Calculated properties

crystal; symmetry; case; method; remark; result; experiment
FrBiBr6; R-3; +2.25% biaxial strain in the (11-20) plane, other dimensions held; HSE; -; "average nearest-neighbor distance 2.827 angstrom; distance from bismuth to the closest atom in its first coordination shell 2.662 angstrom; maximum first-shell Bi–neighbour separation r_max 2.668 angstrom"; -
Mg₂SiTe₄; I4̄2m, #121; -; GGA-PBEsol; -; "mean high-frequency relative permittivity 6.765; isotropically averaged refractive index n(λ → ∞) 2.601"; -
ordered CsCuClI₀.₅Br₀.₅; Amm2, #38; -; BEEF-vdW; -; V/N 35 Å³ per atom; -
Zn2Cd3In2S8; F222; -; r²SCAN; -; Cd–neighbour distance averaged over the 4 closest atoms 2.538 angstrom; -
Pb₃SnS₃Se; R3m, #160; -; HLE17; doubtful: the cell may not be fully relaxed; calculated min. direct gap 1.015 eV; -
molybdenum dinitride (MoN₂); P6̄m2, #187; -3% biaxial strain in the (0001) plane; HSE; -; calculated Eg 1.5 eV; -
Sc₃Ti₃Ru₂Al₄; I4/mmm, #139; -; mBEEF; -; "electronic DOS in a window of about ±0.4 eV centered on the Fermi energy 0.714 states/eV per atom; mixing energy relative to Sc₃RuAl₂ and Ti₃RuAl₂ in the P4/mmm structure 30.47 meV/atom"; -
pyrite-type silicon dioxide; -; at 3 GPa; vdW-DF3-opt1; -; calculated Eg 4.5 eV; SiO2 (phase not stated) at ambient pressure: band gap = 9.0 eV (300 K)
TiNiAl₄; Amm2, #38; -; HISS; -; electronic DOS in a window of about ±0.2 eV centered on the Fermi energy 0.351 states/eV per atom; -
In4GaN5; Immm; -; PET-MAD-S 1.6 (machine-learned potential); -; V/N 12 Å³ per atom; -
CdI2-type silicon disulfide; -; -; LDA; -; V/N 17 Å³ per atom; SiS2 (I-42d): volume = 21.34 Å³/atom (diffraction)
IrAl₅; I4/mcm, #140; -; r²SCAN; -; formation energy per atom -0.5 eV/atom; -
ordered In₀.₇₅Ga₀.₂₅Sb; I4̄2m, #121; -; TM; doubtful: it includes the strain energy of another functional's geometry; formation energy per atom 0.0 eV/atom; -
MgCN2; R-3m; +3% uniaxial strain along [0001], other dimensions held; TASK; -; calculated min. direct gap 6.075 eV; -
Mn₃ZnS₂Te₂; R3m, #160; on the lattice of Cd3ZnS2Te2; GGA-PBEsol; -; "electronic DOS in a window of about ±0.2 eV centered on the Fermi energy 0.388 states/eV per atom; spin polarisation of the electronic states near the Fermi level -79.27 %; highest spin magnetic moment among all atomic sites 4.451 Bohr magnetons"; -
ordered Mg₀.₄Zn₀.₆O; I4/mmm, #139; +3% biaxial strain in the (001) plane; DD-r2SCANH; -; calculated Eg 4.1 eV; Mg0.4Zn0.6O (alloy, wurtzite, P63mc): optical gap = 4.35 eV (film, 298 K, direct-gap plot, excitonic edge, barrier layer, optical transmittance)
Ba2Ca2AgAu3Bi4; Cm; -; GGA-PBEsol; -; calculated Eg 0.0 eV; -
Ge5Pb3C6; Cm; -; optB88-vdW; -; electronic DOS in a window of about ±0.4 eV centered on the Fermi energy 0.255 states/eV per atom; -
TiAg; Pmma, #51; +1.2% biaxial strain in the (010) plane; PET-OMat-S (machine-learned potential); -; lowest optical phonon frequency at Γ (imaginary shown as negative) 84.83 cm^-1; -
CsZn₂BO₃Cl₂; R32, #155; -0.5% biaxial strain in the (0001) plane; HSE; -; lowest optical phonon frequency at Γ (imaginary shown as negative) 36.21 cm^-1; -
HfTiN₂O; I4mm, #107; -; BLYP+U; -; "lowest optical phonon frequency at Γ (imaginary shown as negative) 174.7 cm^-1; mean high-frequency relative permittivity 6.505; isotropically averaged refractive index n(λ → ∞) 2.550"; -
AgInGeTe₂S₂; C2, #5; -; r²SCAN; -; "mean high-frequency relative permittivity 7.519; isotropically averaged refractive index n(λ → ∞) 2.742"; -
ScTi₂B₄; Immm, #71; -; HSE; -; calculated Eg 0.0 eV; -
MgCdZn₄Se₂Te₄; C222, #21; +3.6% shear strain between [100] and [010]; r²SCAN; -; static εr 10; -
SrPd₂Al₃; P6/mmm, #191; -; r2SCAN+rVV10; -; electronic DOS in a window of about ±0.2 eV centered on the Fermi energy 0.552 states/eV per atom; -
2H-tungsten diselenide; P6₃/mmc, #194; +1.5% biaxial strain in the (0001) plane; PBEsol on HSE06 bands + SOC; -; "300 K electron mobility, perpendicular to the plane of strain 3.419 cm²/(V s); hole mobility at 300 K averaged over x, y and z 608.9 cm²/(V s); ⟨μh⟩ in the strained plane (300 K) 721.1 cm²/(V s); hole mobility perpendicular to the strained plane at 300 K 384.6 cm²/(V s)"; "WSe2 (P63/mmc): hole mobility = 80 cm²/(V s) (1e+16 carriers per cm³, 295 K, Hall mobility, Hall coefficient and conductivity); unstrained WSe2 (P63/mmc): electron mobility = 100 cm²/(V s)"
Ti₃Ge; Pm3̄m, #221; -; GGA-PBEsol; -; bulk modulus 135 GPa; -
ordered InTa₀.₅Nb₀.₅O₄; P2, #3; -0.75% biaxial strain in the (010) plane; N12-SX; -; calculated Eg 5.2 eV; -
Hf3CN2; I4/mmm; on the lattice of Ti3CN2; r²SCAN; -; "average nearest-neighbor distance 2.125 angstrom; ⟨d⟩ from the Hf site to its 6 NNs 2.135 angstrom"; -
YRu₂Sb₂; I4/mmm, #139; -; revTPSS; -; electronic DOS in a window of about ±0.2 eV centered on the Fermi energy 0.450 states/eV per atom; -
Cs2Y2S3Te; P3m1; -4.5% biaxial strain in the (0001) plane, other dimensions held; r²SCAN; -; "lowest optical phonon frequency at Γ (imaginary shown as negative) 43.90 cm^-1; mean high-frequency relative permittivity 5.539; isotropically averaged refractive index n(λ → ∞) 2.353"; -
IrGaS; Pmn2₁, #31; -; PET-OMat-S (machine-learned potential); -; "arithmetic mean of the Voigt and Reuss shear moduli 69.99 GPa; Hill-averaged Young's modulus 178.0 GPa; Poisson's ratio from the Hill-averaged bulk and shear moduli 0.272; longitudinal sound speed in the polycrystalline material 4.783 km/s; polycrystalline transverse sound velocity 2.677 km/s; Debye temperature (elastic) 347.3 K"; -